Task: estimate the r2SCAN meta-GGA result for NaMnBeGe2 (P4/nmm).
Answer: formation energy from the elements -0.04 eV/atom

Task: estimate the r2SCAN meta-GGA result for Ca2IrH5 (I4mm).
Answer: formation energy from the elements -0.72 eV/atom

Task: estimate the r2SCAN meta-GGA result for K5ReO6 (C2/m).
Answer: formation energy from the elements -1.84 eV/atom

Task: estimate the r2SCAN meta-GGA result for MoH (Fm-3m).
Answer: formation energy from the elements 0.06 eV/atom

Q: What does r2SCAN+rVV10 give for BaSrTi2O6 (Amm2)?
A: The formation energy from the elements is -3.51 eV/atom.

When CdTiO3 (R-3) is measured, the formation enthalpy is -1231 kJ/mol (298 K, Barin's thermochemical tables).
Task: estimate the r2SCAN+rVV10 result for ilmenite CdTiO3 (R-3).
Answer: formation energy from the elements -2.60 eV/atom

Q: What does r2SCAN+rVV10 give for CsNbB2O6 (Pmn2_1)?
A: The formation energy from the elements is -2.75 eV/atom.

Q: What does r2SCAN meta-GGA give for La3Yb (Pm-3m)?
A: The formation energy from the elements is 0.01 eV/atom.

Task: estimate the DFT (PBEsol) result for Ir2GeSi (P2_1/m).
Answer: formation energy from the elements -0.53 eV/atom

Task: estimate the r2SCAN+rVV10 result for LiLa3Bi5 (P6_3/mcm).
Answer: formation energy from the elements -0.89 eV/atom

Q: What does r2SCAN meta-GGA give for simple cubic barium bismuth oxide?
A: The formation energy from the elements is -1.97 eV/atom.

Q: What does r2SCAN meta-GGA give for SrAg2P2 (I4/mmm)?
A: The formation energy from the elements is -0.51 eV/atom.